Calculated properties

| formula | space group | system | experimental value | theory | result |
|---|---|---|---|---|---|
| Ti2AlC MAX phase | - | -1.5% (0001) biaxial strain | unstrained Ti2AlC (H phase, Cr2AlC type, P63/mmc): a = 3.06, c = 13.62 Å; unstrained Ti2AlC (P63/mmc): density = 4.11 g/cm³ (theoretical density from lattice parameters) | DFT (PBEsol) | lattice constant a 2.992 Å; lattice constant c 13.73 Å; density 4.204 g/cm³; mean distance to the nearest neighbour 2.272 Å; shortest distance from Al to its first shell of neighbours 2.863 Å; longest distance from Al to its first shell of neighbours 2.992 Å |
| LaPd intermetallic | Cmcm, orthorhombic | - | a = 3.947, b = 11.036, c = 4.663 Å (Guinier powder diffraction, on the paper's own axes) | DFT (PBEsol) | lattice constant a 3.922 Å; lattice constant b 10.91 Å; lattice constant c 4.583 Å; density 8.306 g/cm³; mean distance to the nearest neighbour 3.003 Å |
| W2Al3 intermetallic | I4/mmm, tetragonal | - | - | DFT (PBEsol) | lattice constant a 3.324 Å; lattice constant c 13.78 Å; density 9.787 g/cm³; mean distance to the nearest neighbour 2.644 Å |
| cubic BP | - | - | a = 4.538 Å, density = 2.97 g/cm³ (sphalerite, theoretical (X-ray) density) | DFT (PBEsol) | lattice constant a 4.523 Å; density 3.000 g/cm³; mean distance to the nearest neighbour 1.958 Å; shortest distance from B to its first shell of neighbours 1.958 Å; longest distance from B to its first shell of neighbours 1.958 Å |